DFT results

H/Si(111) (1 ML, on-top sites), ordered monolayer of the alkene C20H40 (Si-H* + R-CH=CH2 → Si-CH2CH2R*, R = octadecyl), Γ = 3.13 molecules nm⁻², 2/cell
functional: rev-vdW-DF2
remark: this kind of calculation missed its lab check
monolayer thickness (from the uncoated surface's top atom to the molecules', not counting H): 15.3 Å

the aqueous cleavage of the Zr-O bond of Zr(OH)3-OZr(OH)3 (a cluster model of ZrO2) by NH3, 3 further explicit waters, etchant at 1 mol/L, a path on which the metal first binds the new group
functional: LC-ωPBE-D3(BJ)/SMD//B3LYP-D4
remark: this method missed its lab check; the change with temperature is unreliable; the metal has fewer neighbors than in many solids, so may react far more easily than its film; the metal may hold too few waters; ωB97M-V's barriers on metals are below measured ones; forms with a further bridge, which can be much lower, were left out
log10 of the Eyring rate per bond in s⁻¹ (80 °C, 1 mol/L of etchant): 2.8

hydroxylated α-cristobalite SiO2(101) (single silanols, 4.9 OH/nm²), band of the bend of OH bonded to Si (mixed with the motion of the slab's own bonds; Si-O stretch of OH bonded to Si; 4 modes per cell) at the reacting site before the step O-H* + HfCp(NMe2)3 → O-Hf(C5H5)(NMe2)2* + HNMe2, computational cell 1.6 nm² in area
functional: rev-vdW-DF2
remark: not checked against measurements
infrared intensity (per cell, field normal to the surface): 30 km/mol

a-InGaZnO4, O atom (neighbours Ga at 1.86 Å (which has 4 O), Zn at 2.02 Å (4 O), In at 2.19 Å (5 O), In at 2.26 Å (6 O); 2.57 Å from the defect) at an O vacancy (charge 0; the missing O was bonded to 2 In, 1 Ga and 1 Zn; nearest metals In at 2.1 Å, Zn at 2.2 Å, In at 2.3 Å, Ga at 2.4 Å and Zn at 3.3 Å)
functional: DFT (r2SCAN)
remark: such values missed their lab check; a learned potential made the glass
quadrupole coupling C_Q of ¹⁷O: 3.20 MHz
field-gradient asymmetry η: 0.47

m-HfO2, N–C complex (N_O–C_O), charge 0, spin 1/2, on the O site with 4 Hf at a mean 2.20 Å and the O site with 3 Hf at a mean 2.08 Å, about C1 symmetry, nucleus: Hf with 5 O at 2.02 to 2.40 Å, 1 N at 2.09 Å and 1 C at 2.17 Å, 2.17 Å from the atom with the most spin
functional: DD-PBE0 on HSE06 geometries
remark: this charge is never the stable one; the isotropic part lacks core polarization
isotropic ¹⁷⁷Hf hyperfine coupling a: -11.2 MHz
axial ¹⁷⁷Hf hyperfine coupling b (A∥ = a + 2b): 0.36 MHz

the reaction CH3N(C)CH2* + O* → CH3N(C)CH* + OH* on Ru(0001)
functional: rev-vdW-DF2
remark: not checked against measurements
reaction energy (each species adsorbed separately): 0.70 eV

VAl3 [I4/mmm], (211) surface, outer planes as cut: Al/Al/Al/V at depths of 0.0/0.4/0.8/1.2 Å, axes: 3.8 × 3.8 × 8.3 Å
functional: r²SCAN+rVV10//rev-vdW-DF2
remark: not checked against measurements
surface energy (at mid-range chemical potentials): 2.01 J/m²

gas-phase reaction SiMe3(NSi2H6) → SiMe3 + NSi2H6, NSi2H6: disilylamido
functional: ωB97M(2)//PBE0-D3(BJ)
remark: not checked against measurements
bond dissociation enthalpy at 298 K: 493.8 kJ/mol

4H-SiC (space group P6₃mc) in which Ga replaces 2.78% of the C atoms (1.3×10²¹ cm⁻³), periodically repeated neutral dopants, h site coordinated by 4 Si, r2SCAN lattice constants of the pristine host, site symmetry 3m, no SOC
functional: HSE06 on r²SCAN geometries
remark: not checked against measurements; another form is close in energy, and other methods may prefer it; the valence band edge is ill-defined
theoretical mean energy of the majority-spin Ga p level in the gap (above the valence band edge): 0.61 eV
theoretical bottom of the majority-spin Ga p level in the gap (above the valence band edge): 0.52 eV
theoretical top of the majority-spin Ga p level in the gap (above the valence band edge): 0.64 eV
filling of the majority-spin Ga p level in the gap: 100 %
share on Ga of the majority-spin Ga p level in the gap: 30 %

monoclinic HfO2, space group P21/c, doped with aluminum (6.25% of cation sites) and containing 1.56% compensating oxygen vacancies, unstressed, disorder represented by a single Hf30Al2O63 quasirandom cell
functional: DFT (LDA)
remark: not checked against measurements
mean optical permittivity: 4.87

HfZrO4 [P-1], Al dopant on a Zr site (Al_Zr), chemically ordered alloy
functional: hybrid DFT (HSE06)
remark: not checked against measurements
highest stable charge: 1 e
lowest stable charge: -1 e

tetragonal SrTiO3 [I4/mcm], H–vacancy complex (H_i–Vac_Sr), charge 0, spin 1/2, about C1 symmetry, nucleus: O with 2 Ti at 1.88 to 1.98 Å and 3 Sr at 2.70 to 2.78 Å, 2.76 Å from the atom with the most spin
functional: PBEsol on HSE06 geometries
remark: this charge is never the stable one; some of the distortion may be the host's own
isotropic ¹⁷O hyperfine coupling a: -3.52 MHz
axial ¹⁷O hyperfine coupling b (A∥ = a + 2b): -9.57 MHz
net spin on the atom (in its Voronoi cell): 0.061 electrons

CuBi [Pmma], axes b < a < c
functional: DFT (r2SCAN)
remark: without dispersion, so weakly bound layers or chains may lie too far apart
lattice constant a: 5.141 Å
lattice constant b: 4.243 Å
lattice constant c: 8.249 Å
measured: a = 5.189, b = 4.231, c = 7.867 Å (orthorhombic, Co2InTb type, 100 K, Pmma setting, synchrotron powder XRD, on the paper's own axes)

oxygen vacancy near the a-HfO2/a-InGa3Zn2O8 interface, 6.3 Å into the amorphous InGa3Zn2O8 from interface 1, total charge +1, reaction: H in the O vacancy → the vacancy + H on a nearby anion
functional: HISS + transition-state theory with a kT/h prefactor
remark: one path at one site in one model; the products have a lower arrangement; not checked against measurements
log10 of the zero-point-corrected reverse rate per second (at 125 °C): -0.9
log10 of the zero-point-corrected reverse rate per second (at 400 °C): 5.0

bond-breaking step that turns adsorbed PF3 into adsorbed PF2 plus fluorine adatom on Co/Si-terminated CoSi(100)
functional: harmonic transition-state theory on rev-vdW-DF2
remark: this method missed its lab check on barriers
log10 of the forward rate constant in s⁻¹ (200 °C): 4.3
log10 of the forward rate constant in s⁻¹ (300 °C): 5.8
log10 of the forward rate constant in s⁻¹ (400 °C): 6.8
log10 of the backward rate constant in s⁻¹ (300 °C, per site at unit coverages): 8.0
log10 of the reaction probability per collision from the gas (300 °C): 0.0

gaseous GeH3(OiPr), name: isopropoxygermane
functional: ωB97X-D3(BJ)
Hirshfeld charge on the Ge atom: 0.37 e
least positive Hirshfeld charge on one lone H on the central Ge: -0.07 e
most positive Hirshfeld charge on one lone H on the central Ge: -0.06 e
Hirshfeld charge on the isopropoxo ligand: -0.18 e

the reaction Co(iPr-dad)2* → Co(iPr-dad)* + iPr-dad* on Si-terminated CoSi2(111) precovered with 4.0 I per nm², 1.49 nm² cell, iPr-dad: 1,4-diisopropyl-1,4-diazabutadiene
functional: r²SCAN+rVV10//rev-vdW-DF2
remark: the same calculation in rev-vdW-DF2 missed its lab check on clean surfaces' barriers; the path may rise further; only an estimate, as no saddle converged
activation barrier from the adsorbed reactant: 1.31 eV
energy of the transition state relative to the gas-phase reactant: 0.38 eV

amorphous Al2O3 with 7.2×10¹⁴ OH/cm², reaction C3H7Cl2Si* + H2 → C3H8Cl2Si + H* at a full inhibitor layer of trichloro(propyl)silane (bound by Si(nPr)Cl3 + H* → SiC3H7Cl2* + HCl; 2.7 per nm²), in-plane cell area 1.11 nm², pressure of the gas 10 Pa
functional: transition-state theory on ωB97M-V//r²SCAN+rVV10
remark: r2SCAN+rVV10 missed its lab check on layers' densities and losses; one patch of a glass that a learned potential made; other bonds change too; the slab has a lower form
Arrhenius activation energy of desorption of the gaseous product (250 °C): 0.92 eV
log10 of the rate constant of desorption of the gaseous product in s⁻¹ (250 °C): 9.5

I transfer from adsorbed cyclo[CH(SiI)CHCHCHCH] to the Si-terminated IrSi(011) surface (indexed with b < a < c) to form adsorbed cyclo[CH(Si)CHCHCHCH]
functional: rev-vdW-DF2
remark: this method missed its lab check
activation barrier from the adsorbed reactant: 0.61 eV

splitting of the Ge-H bond of the SiGe model compound Ge(SiH3)F2-H by the F⁻ anion in water, associative pathway, 3 additional explicit waters, etchant concentration 1 mol/L
functional: LC-ωPBE-D3(BJ)/SMD//B3LYP-D4
remark: this method missed its lab check
Gibbs energy of the reactant complex relative to the separated reactants (25 °C): 39.0 kJ/mol
Gibbs energy of the intermediate relative to the separated reactants (adduct, 25 °C): 11.8 kJ/mol
Gibbs energy of the second transition state relative to the separated reactants (Ge-O forms, Ge-H breaks and 3 H transfers, 25 °C): 145.7 kJ/mol
Gibbs energy of the product complex relative to the separated reactants (25 °C): -18.9 kJ/mol

vacancy-compensated Ca-doped wurtzite GaN (Ca on 12.5% of cation sites, vacancies on 4.17% of N sites), fully relaxed, single Ga42Ca6N46 SQS, single domain
functional: r²SCAN+rVV10
remark: this method missed its lab check; the gap is narrow, which makes responses unsure
piezoelectric constant d33: 6.3 pm/V
piezoelectric constant d31: -2.4 pm/V
piezoelectric constant d15: -4.8 pm/V
piezoelectric constant d33,f of a clamped film (along c): 4.68 pm/V

clean (100) surface of TiN, reaction SiMe2Cl2 → SiMe2Cl* + Cl* (SiMe2Cl2 = dichlorodimethylsilane), in-plane cell area 1.16 nm², pressure of the gas 10 Pa
functional: transition-state theory on optB88-vdW//r²SCAN+rVV10
remark: r2SCAN+rVV10 missed its lab check on sticking probabilities; a lower path may exist
Arrhenius activation energy of the reaction from the adsorbed state (250 °C): 0.17 eV
log10 of the rate constant of the reaction from the adsorbed state in s⁻¹ (250 °C): 11.2
log10 of the reverse rate constant in s⁻¹ (250 °C): 9.3
log10 of the forward rate per site in s⁻¹, ignoring the reverse reaction (250 °C): 4.3

association complex formed by NbBr5 and Al(CH3)3 in the gas phase before they exchange ligands to yield Nb(CH3)Br4 and Al(CH3)2Br, spin-zero state
functional: ωB97M-V//ωB97X-D3(BJ)
remark: not checked against measurements
enthalpy at 298 K relative to the separated reactants: -29.0 kJ/mol

gas-phase reaction MoOF4 + B(OH)(OSiH3)2 → Mo(OB(OSiH3)2)(OH)F4, second reactant: a molecular model of boron's hydroxyl; surface modeled: silica
functional: transition-state theory with Eckart tunneling on ωB97M-V//ωB97X-D3(BJ) (ωB97X-V for some structures)
remark: not checked against measurements
log10 of the reaction probability per collision (100 °C, high-pressure limit): -21.6
log10 of the reaction probability per collision (200 °C, high-pressure limit): -18.4
log10 of the reaction probability per collision (300 °C, high-pressure limit): -16.3
log10 of the reaction probability per collision (400 °C, high-pressure limit): -14.8